First-principles data

formula  symmetry  system  theory  remark  result  experimental value
hexagonal MnNiAl  P6<sub>3</sub>/mmc  uniaxially strained by +1% along [1-100]  GGA-PBE  -  near-Fermi-level density of states (DOS, window half-width ≈ 0.2 eV) 0.650 states/eV per atom; spin polarization around the Fermi energy -42.57 %; maximum atom-resolved spin moment 2.992 μB; strain-induced change in total energy 0.777 meV per atom; σ (uniaxial, tension positive) 2.078 GPa  -
cubic perovskite SrSnO<sub>3</sub>  -  -  GGA-PBE  doubtful  orientationally averaged effective hole mass (harmonic average) 1.042 m_0  -
Nb3CN2  C2/m  -2.25% biaxial strain in the (001) plane  GGA-PBEsol  -  mean atomic volume 10 A^3/atom  -
cubic perovskite KMgF<sub>3</sub>  Pm-3m  biaxially strained by +3.6% in the (001) plane  PET-OMAD-S (machine-learned potential)  -  mean atomic volume 13 A^3/atom  unstrained KMgF3 (Pm-3m): volume 12.70 Å³/atom (diffraction)
hexagonal SnSiGe<sub>2</sub>  P6<sub>3</sub>mc  under biaxial strain of +1.6% in the (0001) plane, other dimensions fixed  GGA-PBEsol  -  near-Fermi-level density of states (DOS, window half-width ≈ 0.2 eV) 0.042 states/eV per atom; strain-induced change in total energy 5.846 meV per atom; mean in-plane normal stress in the tension-positive convention 2.381 GPa  -
β-quartz GeO2  P6222  -  HSE06@PBE  -  calculated direct band gap 5.183 eV  GeO2 (rutile, P42/mnm): band gap 4.6 eV
rhombohedral TiWN<sub>2</sub>  R-3m  1.5 GPa  GGA-PBE  -  near-Fermi-level density of states (DOS, window half-width ≈ 0.2 eV) 0.512 states/eV per atom; mean Fermi velocity ⟨v<sub>F</sub>⟩ 6.146 10⁵ m/s  -
β-Fe<sub>2</sub>PO<sub>5</sub>  I4<sub>1</sub>/amd  -  r2SCAN meta-GGA  -  net magnetic moment μ 0.0 μB per atom  -
SnZnS<sub>2</sub>  -  2D form  GGA-PBEsol  doubtful  EA 4.4 eV  -
monoclinic Ge<sub>5</sub>SnN<sub>8</sub>  Pm  biaxially strained by -1% in the (100) plane  HSE06 hybrid DFT  -  calculated direct band gap 2.787 eV  -
Pb3BrI5  P3m1  -  rVV10  -  elastic stiffness constant C<sub>13</sub> 13.17 GPa; elastic stiffness constant C<sub>33</sub> 23.69 GPa; elastic stiffness constant C<sub>44</sub> 7.84 GPa; Poisson's ratio ν<sub>H</sub> in the Hill approximation 0.318  -
monoclinic Sb<sub>2</sub>Se<sub>3</sub>  C2/m  -  GGA-PBEsol  doubtful: the gap is so narrow that the bands may be crossed or inverted  calculated direct band gap 0.077 eV  Sb2Se3 (orthorhombic, Pnma): smallest direct gap 1.17 eV (298 K)
Li8GeO6  R-3  +1.6% biaxial strain in the (0001) plane, other dimensions held  GGA-PBEsol  -  ⟨d<sub>NN</sub>⟩ 1.937 angstrom; minimum first-shell distance around Ge 1.969 angstrom; maximum first-shell bond length around germanium 1.969 angstrom  -
HfSnSe<sub>2</sub>Te<sub>2</sub>  -  2D form, uniaxially strained in-plane by +1%, normal to a shortest lattice vector  PET-OMat-S (machine-learned potential)  -  strain-induced change in total energy 0.337 meV per atom; uniaxial stress as force per unit width (positive for tension) 0.220 N/m  -
tetragonal GaAl<sub>2</sub>PAs<sub>2</sub>  I-4m2  biaxially strained by +1% in the (001) plane  r2SCAN meta-GGA  -  calculated direct band gap 1.737 eV  -
orthorhombic MgPb  Pmma  uniaxial strain ∥ [010]: +2%, transverse dimensions constant  GGA-PBEsol  -  near-Fermi-level density of states (DOS, window half-width ≈ 0.2 eV) 0.423 states/eV per atom; mean Fermi velocity ⟨v<sub>F</sub>⟩ 11.54 10⁵ m/s  -